Q: What does DFT-PBEsol give for monoclinic SrCa3Ge6 [Pm, no. 6]?
A: The volume is 27.8 Å^3/atom.

Q: What does r2SCAN+rVV10 give for Ir7Hg [Fm-3m] (on the lattice of Ir7In) (remark: doubtful)?
A: The mean density of states in a window of roughly ±0.2 eV centred on EF is 0.960 states/eV per atom.

Task: estimate the rVV10 result for trigonal Mo2Re2S3Te5 [P3m1, no. 156].
Answer: unit-cell parameter a 3.467 Å, length of lattice vector c 26.77 Å, mass per unit volume 7.740 g cm⁻³ and nearest-neighbor distance averaged over all atoms 2.626 Å

Task: estimate the DFT-r2SCAN result for NaRhS2 [R3m].
Answer: orientationally averaged effective hole mass (harmonic average) 1.502 m_0, Voigt–Reuss–Hill shear modulus 31.57 GPa, Young's modulus (Voigt–Reuss–Hill average) 83.01 GPa, C11 156.4 GPa and C12 54.75 GPa

Q: What does MS0 give for Sc2TiPd [P4/mmm] (on the lattice of Sc2ZrPd) (remark: doubtful)?
A: The mean density of states in a window of roughly ±0.2 eV centred on EF is 1.335 states/eV per atom and the mean Fermi speed is 2.351 10⁵ m/s.

Task: estimate the DFT-PBEsol result for cubic Nb2CrMn [Fm-3m, no. 225].
Answer: volume 14.1 Å^3/atom

Task: estimate the DFT-r2SCAN result for monoclinic Mg2Cu2Si3 [C2/m, no. 12].
Answer: mass per unit volume 4.091 g cm⁻³, nearest-neighbor distance averaged over all atoms 2.480 Å, unit-cell parameter a 9.655 Å, length of lattice vector b 3.899 Å, length of lattice vector c 6.374 Å and lattice parameter β (conventional cell) 118.4 °

Task: estimate the vdW-DF result for trigonal Ga6Al2Se5S3 [P3m1, no. 156] (at 2 GPa).
Answer: calculated VBM–CBM gap 1.12 eV

Q: What does DFT-HSE06 give for tetragonal BaSrCa2Se8 [P422, no. 89]?
A: The calculated VBM–CBM gap is 1.50 eV.

Task: estimate the vdW-DF result for orthorhombic C3Te2 [Cmce, no. 64] (at 8 GPa).
Answer: mean density of states in a window of roughly ±0.4 eV centred on EF 0.395 states/eV per atom

Measurements on MgFe2O4 (Fd-3m) find an ordered moment of 3.89 μB (spinel, for Fe, Fe3+ on tetrahedral A site, 14 mol% Mg on A sites, neutron diffraction).
Task: estimate the DFT-PBEsol result for spinel MgFe2O4 (remark: not the ground state).
Answer: largest local magnetic moment (spin contribution) 3.621 μ_B, C11 -445.4 GPa, C12 438.4 GPa and C44 82.09 GPa

Q: What does DFT-PBEsol give for monoclinic FeCoNi2B4 [Pm, no. 6] (-1.5% uniaxial strain along [100])?
A: The volume is 7.7 Å^3/atom.

Task: estimate the MACE-MPA-0 (machine-learned potential) result for tetragonal K2NiCl5 [I4mm, no. 107] (on the lattice of Rb2NiCl5).
Answer: compression modulus 10 GPa

Q: What does HSE06+D3(BJ) give for monoclinic V2Sn3Te10 [C2/m, no. 12]?
A: The magnetic moment is 0.23 μB per atom.

Task: estimate the MS0 result for monoclinic C8H28F10N4O2Ti2 [P2_1/c, no. 14] (remark: not the ground state).
Answer: magnetic moment 0.00 μB per atom

As measured, C4H6N2S2Sn (Pmmn) has a volume of 13.92 Å³/atom (174 K, diffraction).
Task: estimate the HSE06+D3 result for orthorhombic C4H6N2S2Sn [Pmmn, no. 59].
Answer: volume 14.2 Å^3/atom